Calculated properties

crystal, symmetry, case, method, E_f [eV atom⁻¹], lab value
LiAg2Sn, P63/mmc, -, r2SCAN, -0.17, -
Hf2Ta2SiC3, R3m, no spin, r2SCAN, -0.75, -
rhombohedral Li₃BaMnN₃, R3̄, -, r2SCAN, -0.70, -
orthorhombic gadolinium scandate (GdScO₃), Ibca, -, r2SCAN, -3.74, -
PdAu, Pmma, no spin, r2SCAN, -0.08, -
orthorhombic CsTmHgS₃, Cmcm, -, r2SCAN+rVV10, -1.53, -
triclinic Mg₈Cd₈OTe₈Se₇, P1, -, HSEsol, -0.94, -
Heusler Fe₂MnGe, -, -, r2SCAN, 0.01, -
monoclinic AsTe₂, C2/m, -, r2SCAN+D4, 0.06, -
Rb3In2Bi3, Cmcm, -, r2SCAN+rVV10, -0.43, -
rhombohedral MgHgSeS, R3m, -, r2SCAN, -0.89, -
orthorhombic YTa₃N₆, Pmc2₁, -, r2SCAN, -1.25, -
monoclinic NbV₃O₈, P2/m, -, r2SCAN+U, -2.64, -
monoclinic Zr₅As₂Te₄, C2/m, -, r2SCAN+D4, -1.18, -
monoclinic zinc molybdate (ZnMoO₄), C2/m, -, r2SCAN+U+rVV10, -1.85, ZnMoO4 (P-1): formation enthalpy = -1139.7 kJ/mol
orthorhombic CsSbTeO₆, Imma, -, r2SCAN+rVV10, -1.60, -
NaGeSbTe3, P3m1, -, r2SCAN+rVV10, -0.36, -
La2Mn2Si2N, C2/m, -, r2SCAN, -0.85, -
Ba(BrO3)2, Fdd2, -, r2SCAN+rVV10, -0.78, Ba(BrO3)2 (phase not stated): formation enthalpy = -171.65 kcal/mol (298 K)
rhombohedral Pt₁₅Sc₁₆WO₅₆, R3̄m, -, r2SCAN, -2.19, -
C14 TaMn₂, -, spin-restricted, r2SCAN, 0.07, "TaMn2 (P63/mmc): formation enthalpy = -43 kJ/mol (give or take 0.026, by direct synthesis calorimetry)"
neighborite (sodium magnesium fluoride), -, -, r2SCAN+rVV10, -3.55, formation enthalpy = -1716 kJ/mol (298 K)
orthorhombic Ni₄Nb₂O₉, Pbcn, -, r2SCAN+rVV10, -2.03, -
orthorhombic WCrB, Pnma, -, r2SCAN, -0.29, -